First-principles data

Within SCAN, La2Y2LuP5 (C2/m, monoclinic) is found to have a density of electronic states g(E) within roughly 0.4 eV on either side of the Fermi level of 0.088 states/eV per atom.

WFe2Ni (I-4m2, tetragonal) was studied in SevenNet-l3i5 (machine-learned potential), where its lowest Γ-point phonon frequency excluding acoustic modes (imaginary reported as negative) equals 136.1 cm-1.

Within r²SCAN, the (010) surface of Mg3S2Se (Cc, monoclinic) (film 12.2 angstroms in thickness) is found to have a specific surface energy of 0.6 J m⁻².

Within BLYP, CsKAu2 (P4/mmm) is found to have a volume of 41 Å^3/atom.

A neutral Cd vacancy (site 2 of 2) in MgCd2Zn4O7 (Cm) (42-atom cell) was studied in LDA, where its cell spin magnetic moment equals 0.000 μB and its highest spin moment of any atom equals 0.000 μB.

Within r²SCAN, the (010) surface of double perovskite Sr2CeIrO6 (film 8.8 angstroms in thickness) is found to have a calculated band gap of 0.0 eV. In experiments on bulk Sr2CeIrO6 (P21/c), the band gap is 0.3 eV (activation fit to high-temperature resistivity).

Within vdW-DF2, the (100) surface of AuCu2NiSn2 (C2/m, monoclinic) (film 13.0 angstroms in thickness) is found to have a density of electronic states g(E) within roughly 0.2 eV on either side of the Fermi level of 0.435 states/eV per atom.

Within HSE, S at the O position (site 2 of 3) in Bi2Ge2O7 (C2/m, monoclinic) (1 out of 21) is found to have a calculated largest spacing between adjacent energy levels near the Fermi level of 3.168 eV and a calculated ε(lowest unoccupied) − ε(highest occupied) of 3.168 eV.

A neutral Ca-on-Li antisite (site 2 of 2) in Li2CaPbCl6 (R3) (30-atom cell) was studied in DD-PBE0, where its calculated largest spacing between adjacent energy levels near the Fermi level equals 3.643 eV, its calculated ε(lowest unoccupied) − ε(highest occupied) equals 2.512 eV, its cell spin magnetic moment equals 1 μB and its highest spin moment of any atom equals 0.364 μB.

Sn at the Bi position (14-fold site) in Sr8Bi4OF2 (I4/mmm, tetragonal) (1 out of 8) was studied in BEEF-vdW (remark: doubtful: the moment doesn't fit the electron count, so bands are partly filled on this k-mesh), where its cell spin magnetic moment equals 0.525 μB and its highest spin moment of any atom equals 0.083 μB.

Within r²SCAN, the (101) surface of K3OBr (P4/mbm, tetragonal) (film 10.6 angstroms in thickness) is found to have an electron affinity χ of 0.7 eV.

Within GGA-PBEsol, Cd at the In position in In2SnTe (I-42d, tetragonal) (1 out of 16) is found to have a ΔE_sub of 0.4 eV.

Cu at the Fe position in Be12Fe (I4/mmm, tetragonal) (1 out of 4) was studied in HSE, where its density of electronic states g(E) within roughly 0.4 eV on either side of the Fermi level equals 0.125 states/eV per atom.

Se at the Sb position in famatinite Cu3SbS4 (1 out of 4) was studied in SOGGA11, where its density of electronic states g(E) within roughly 0.4 eV on either side of the Fermi level equals 0.354 states/eV per atom.

Within SOGGA11, ZrFeCo4 (F-43m, cubic) is found to have a density of electronic states g(E) within roughly 0.4 eV on either side of the Fermi level of 1.363 states/eV per atom, a DOS spin polarization near EF of -59.93 % and a highest spin moment of any atom of 2.748 μB.

Cu2MnGeS4 (Pmn21) was studied in r2SCAN+rVV10, where its highest spin moment of any atom equals 4.304 μB. Experiment gives it an ordered moment of 4.3 μB (for Mn, neutron diffraction).

Mn3FeCo4 (Pmm2, orthorhombic) was studied in LDA (remark: doubtful: it includes the strain energy of another functional's geometry), where its enthalpy of formation equals -0.1 eV per atom.

Within r²SCAN, a neutral Sc-on-Y antisite defect (site 2 of 3) in Y5Sc3Sb8 (R-3m, rhombohedral) (32-atom supercell) is found to have a mean outward relaxation of the nearest neighbours around the defect of -0.077 Å and a greatest distance moved by any host atom of 0.077 Å.

Within HSE, the (0001) surface of Fe7Co2 (P-3m1, trigonal) (film 21.8 angstroms in thickness) (remark: doubtful: the cells may be in different spin or electronic states, so their differences needn't come from the stated change) is found to have a density of electronic states g(E) within roughly 0.2 eV on either side of the Fermi level of 0.248 states/eV per atom, a DOS spin polarization near EF of -28.66 % and a highest spin moment of any atom of 3.166 μB.

Ni at the Cu position (4-fold site) in SrCu7O12 (Im-3, cubic) (1 out of 14) was studied in r2SCAN+rVV10, where its density of electronic states g(E) within roughly 0.4 eV on either side of the Fermi level equals 0.427 states/eV per atom, its DOS spin polarization near EF equals -2.71 %, its cell spin magnetic moment equals 1.005 μB and its highest spin moment of any atom equals 0.910 μB.

A free-standing 2D crystal of AgC4N3 (Ima2, orthorhombic) (2-layer) was studied in HLE16, where its average electron effective mass equals 2.98 m₀.

The (11-20) surface of BaCu (R-3m, rhombohedral) (film 8.7 angstroms in thickness) was studied in SevenNet-l3i5 (machine-learned potential), where its specific surface energy equals 0.3 J m⁻².

CaTl2Br4 (C2/m, monoclinic) was studied in LDA (remark: doubtful: it includes the strain energy of another functional's geometry), where its enthalpy of formation equals -1.6 eV per atom.

Within r²SCAN, Pd2CuAl (Pmmm, orthorhombic) is found to have a volume of 14 Å^3/atom.

The (110) surface of Ta5Ru3 (P4/mmm, tetragonal) (film 9.0 angstroms in thickness) was studied in r²SCAN, where its vacuum work function equals 4.4 eV.

Within r²SCAN, the (101) surface of Nb5Cr4Fe (P4/mmm, tetragonal) (film 12.0 angstroms in thickness) is found to have an average distance from each atom to its closest neighbor of 2.635 Å, a z_max − z_min of the slab's atomic positions of 11.53 Å and a minimum atomic pair distance r_min of 2.506 Å.

Within SOGGA, Ca at the Sr position in SrBi2O4 (C2/m, monoclinic) (1 out of 4) (remark: doubtful: it includes the strain energy of another functional's geometry) is found to have a ΔE_sub of 0.1 eV.

Within PBEsol+DMFT, the (311) surface of Pd (Fm-3m) (3.5 Å film) is found to have a largest paramagnetic-state d-shell local moment at long times of 0.157 μB, a largest instantaneous d-shell magnetic moment of 0.732 μB and a quasiparticle mass enhancement of 1.353.

Within PET-MAD-S 1.6 (machine-learned potential), WTiSi2C4 (P3m1, trigonal) (remark: without LO-TO splitting) is found to have a highest phonon wavenumber at q = 0 (without LO–TO splitting) of 859 cm-1.

A free-standing 2D crystal of MoVS3Se was studied in GGA-PBEsol (remark: doubtful), where its vacuum work function equals 5.9 eV.

Within vdW-DF3-opt2, the (100) surface of MgPb2SSe2 (Imm2) (10.2 Å film) is found to have an electron affinity χ of 4.3 eV.

Within LDA, the (111) surface of L12 VRh3 (film 6.5 angstroms in thickness) is found to have a vacuum work function of 5.2 eV.